Computed values

HgBa₂S₅ in Pnma
functional: r2SCAN0
lattice constant a: 12.206 Å
lattice constant b: 8.712 Å
lattice constant c: 8.420 Å
measured: a = 12.19, b = 8.677, c = 8.371 Å (293 K, diffraction, on the paper's own axes)